Calculated properties

With GGA-PBEsol, we obtain for L10 CoPt (110) (9.4 Å film) a surface formation energy of 2.59 J m⁻².
Calculations on hexagonal PtPb (10-10) (11.4 Å film) with PET-MAD-S 1.6 (machine-learned potential) yield a surface formation energy of 0.70 J m⁻².
Calculations on a sheet of Sb2Te3 in R-3m (3 layers) with r²SCAN yield an E<sub>vac</sub> − E<sub>CBM</sub> of 4.23 eV.
Calculations on grattarolaite (Fe<sub>3</sub>PO<sub>7</sub>) in R3m with GGA-PBE (remark: not the ground state) yield a cell length a of 8.158 angstrom and a unit-cell parameter c of 6.980 angstrom. In experiments on it, a = 8.004, c = 6.86 Å (powder, 295 K, synchrotron X-ray diffraction).
Calculations on wurtzite AlAs in P63mc with GGA-PBE yield a formation energy per atom of -0.49 eV atom⁻¹. In experiments on AlAs (F-43m), the formation enthalpy is -27.8 kcal/mol, or -0.603 eV/atom (298 K).
With PET-OMat-S (machine-learned potential), we obtain for HfTaC<sub>2</sub> in P4/mmm a volume per atom of 11.8 A^3/atom.
Calculations on InGaS<sub>3</sub> (010) in Cc (13.3 Å film) with AM05 yield a calculated band-gap energy of 1.62 eV. As measured, bulk InGaS3 (P61) has a band gap of 2.73 eV (imaging spectroscopic ellipsometry).
Calculations on BaZnPF in P4/nmm with GGA-PBE yield a volume per atom of 20.9 A^3/atom. In experiments on BaZnPF (P4/nmm), the volume is 20.42 Å³/atom (293 K, diffraction).
With PBE+D2, we obtain for Sb2Se3 in Pnma (remark: doubtful: it includes the strain energy of another functional's geometry) a formation energy per atom of -0.25 eV atom⁻¹. Experiment gives it a formation enthalpy of -127.6 kJ/mol (orthorhombic, 298 K).
With revPBE, we obtain for MoB<sub>4</sub> (110) in Immm (10.1 Å film) a DOS within ~0.2 eV of E<sub>F</sub> of 0.242 states/eV per atom.
Calculations on ordered Sn<sub>0.5</sub>Ge<sub>0.5</sub>Se<sub>0.5</sub>Te<sub>0.5</sub> in R3m with GGA-PBE yield a volume per atom of 28.4 A^3/atom.
Calculations on scheelite-type NaReO<sub>4</sub> with GGA-PBEsol yield a calculated largest gap near E<sub>F</sub> of 3.581 eV and a calculated energy of the lowest unoccupied state relative to the highest occupied state of 3.581 eV.